Benchmark for La3MnGaSe7 (P63)

Volume: calculated: r2SCAN+rVV10 25.59 Å³/atom; r²SCAN 26.12 Å³/atom | experiment: 25.68 Å³/atom (293 K, diffraction)